First-principles data

TaRuAl [I4mm] by r²SCAN => phonon-limited basal-plane resistivity at room temperature 35.95 uOhm cm, phonon resistivity ρph parallel to c at room temperature 20.33 uOhm cm, electron-phonon coupling strength λ 0.204, mean free path le of conduction electrons at room temperature 9.305 nm
AlIn5N4As2 [P3m1] by PBEsol => N(E) within ~0.4 eV of EF 0.191 states/eV per atom
MnGeN2 [P63/mmc], on the lattice of CoGeN2 by PBEsol => calculated band gap Eg 0.00 eV; vs experiment: unstrained MnGeN2 (Pna21): band gap = 2.5 eV (powder, diffuse reflectance)
GaAuSe2 [I-42m] by SevenNet-l3i5 (machine-learned potential) => bulk elastic modulus 20 GPa
In3Al2P3As2 [Imm2] by HSE06 => longest P bond length in the first coordination shell 2.552 Å
Zn3Pt [P4/mmm] by PET-OMAD-S (machine-learned potential) (remark: doubtful: it relaxed to a cell whose proportions differ from the given one's by over 8%) => mean atomic volume 14.1 Å³ per atom
LaFeSi3 [I4mm] by HSE06 => mean atomic volume 16.7 Å³ per atom
YLuO3 [P2/m] by GAM => low-frequency dielectric constant 24.6
Rb4STe [R-3m] by TASK (remark: doubtful) => hole conductivity effective mass (directional harmonic mean) 3.638 m0
Zn2Ni3CoSc6 [I4mm] by r2SCAN+rVV10 => mean atomic volume 16.2 Å³ per atom
BiEr2Te [R-3m], on the lattice of Y2BiTe by r²SCAN => magnetic moment per atom 1.34 Bohr magnetons per atom
Al3P2As [Cm] by MACE-MPA-0 (machine-learned potential) => bulk elastic modulus 93 GPa